HSE predicts that neutral silver on the palladium site (Ag_Pd) in Mg4RhPd2Ag in No. 166 (supercell size: 32 atoms, reference: pure elements) (remark: doubtful: it includes the strain energy of another functional's geometry) has a formation energy E_f of 1.46 eV.

r²SCAN gives a (101) thin film of Ti2Pd (with a thickness of about 12 Å) a work function φ of 3.25 eV.

r²SCAN gives a gold-for-rhodium substitution (Au_Rh) in HfRh2Ga in No. 123 (1-in-16 replacement) a density of states within about 0.4 eV of the Fermi energy of 0.503 states/eV per atom.

EAM (force field) gives TaTiCo6 in No. 65 an atomic volume of 12.5 Å³ per atom.

r²SCAN predicts that Hf3NbAl2 in No. 164 has a density of states within about 0.2 eV of the Fermi energy of 0.852 states/eV per atom.

PET-OMat-S (machine-learned potential) gives a manganese-for-gallium substitution (Mn_Ga) (site 1 of 2) in monoclinic Ga2S3 (1-in-24 replacement) an energy of substitution of 0.87 eV.

GGA-PBEsol predicts that the (110) surface plane of MgAg8Sn2 in No. 12 (film thickness 3.9 Å) has a density of states within about 0.2 eV of the Fermi energy of 0.414 states/eV per atom.

HSE predicts that a phosphorus-for-selenium substitution (P_Se) in a sheet of TeSe2 (1-in-24 replacement) has a CBM depth below vacuum of 5.72 eV.

vdW-DF3-opt1 gives the (101) surface plane of Ag2Cu7 in No. 139 (film thickness 10.9 Å) (remark: doubtful: it includes the strain energy of another functional's geometry) a surface energy σ of 1.65 J m⁻².

MACE-MPA-0 (machine-learned potential) gives Pt3Pd in No. 194 a compression modulus of 206 GPa.

r²SCAN predicts that ZrTi3Ta2Ge4 in No. 38 has an average distance from Zr to its 6 nearest neighbors of 2.754 angstrom.

r²SCAN predicts that K2Sc2TeSeS2 in Cm (remark: doubtful) has an electron effective mass of 0.75 m_e.

GGA-PBEsol predicts that neutral silicon on the nickel site (Si_Ni) in Ta2RuNiSi2 in No. 160 (supercell size: 24 atoms, reference: pure elements) has a formation energy E_f of 3.74 eV.

r2SCAN+D3(BJ)-ATM gives a zinc-for-phosphorus substitution (Zn_P) in a sheet of AgP2VS6 (1-in-4 replacement) (remark: not the ground state; doubtful) a CBM depth below vacuum of 5.83 eV.

HSE gives a chlorine-for-selenium substitution (Cl_Se) in Cd4AsSe2I in No. 121 (1-in-8 replacement) a calculated widest band gap in the vicinity of the Fermi level of 1.133 eV and a calculated HOMO-LUMO energy gap ΔE_HL of 0.000 eV.

GGA-PBEsol gives MnFe2Pt2Ni5 in No. 12 a density of states within about 0.4 eV of the Fermi energy of 0.987 states/eV per atom, a spin polarization near E_F of -27.67 % and a maximum local spin moment of 3.221 μ_B.

N12-SX gives the (11-20) surface plane of HgSbP in No. 156 (film thickness 3.8 Å) (remark: doubtful: this k-mesh is coarse for a metal) an E_vac − E_VBM of 4.79 eV.

GGA-PBEsol gives neutral platinum on the yttrium site (Pt_Y) in Y2Pt2Bi in No. 127 (supercell size: 30 atoms, reference: pure elements) a formation energy E_f of 2.84 eV.

TASK predicts that Al2MnWO8 in Cmmm has a magnetization M of 0.25 Bohr magnetons per atom.

PET-OMat-S (machine-learned potential) gives Mg6PtGa2 in No. 189 a formation enthalpy of -0.34 eV per atom.

GGA-PBEsol predicts that the (101) surface plane of V5Cr4Zn in No. 123 (film thickness 5.7 Å) has a work function φ of 3.95 eV.

GGA-PBEsol gives the (010) surface plane of Hg3S2Se in No. 36 (film thickness 3.6 Å) an E_vac − E_VBM of 5.34 eV.

AM05 gives a lanthanum-for-barium substitution (La_Ba) (12-fold site) in Ba4Sc3O10 in No. 139 (1-in-8 replacement) a density of states within about 0.4 eV of the Fermi energy of 0.902 states/eV per atom.

HSE06+D3(BJ) gives a vanadium-for-zirconium substitution in ZrS3 in No. 11 (1-in-8 replacement) (remark: doubtful: the k-points may have missed a band edge, or a crossing of bands) a calculated widest band gap in the vicinity of the Fermi level of 1.923 eV and a calculated HOMO-LUMO energy gap ΔE_HL of 1.923 eV. Experimentally, undoped ZrS3 (P21/m) has a band gap of 1.91 eV.

LDA predicts that the (110) surface plane of Rb2PdH2 in No. 139 (film thickness 9.0 Å) has a calculated minimum direct band gap of 1.324 eV.

r2SCAN+D3(BJ) predicts that a 2D form of In3Ga3Se4Te2 in No. 8 (1 layer thick) (remark: doubtful) has a CBM depth below vacuum of 4.00 eV.

r2SCAN+SOC predicts that Ga substituting for In in MgZr2In in P4/mmm (1 in 8) (remark: doubtful: it includes the strain energy of another functional's geometry) has an energy of substitution of -0.09 eV.

GGA-PBEsol predicts that the (010) surface plane of SrCuCo2F8 in No. 65 (film thickness 3.6 Å) has a magnetization M of 0.58 Bohr magnetons per atom.

HSE06+D3(BJ) gives Bi substituting for Se (next to 2 Ta and 1 W) in TaWS3Se in P1 (1 in 4) a density of states within about 0.4 eV of the Fermi energy of 0.269 states/eV per atom.

LDA gives a sheet of Hf2Zr2SnS10 in C2/m (1 layer) an electron effective mass of 0.41 m_e.

r²SCAN gives K substituting for Sr (5-fold site) in Sr3Sn2O7 in Cmcm (1 in 12) an a-axis length of 20.54 angstrom, a b-axis lattice constant of 5.800 angstrom, a c lattice constant of 5.741 angstrom, a ⟨d_NN⟩ (dopant site, 5-fold coordination) of 2.780 angstrom and a relative change in volume per atom of 0.376 %.

TASK predicts that the (11-20) surface plane of LiTaO2 in No. 194 (film thickness 5.8 Å) has a CBM depth below vacuum of 2.12 eV.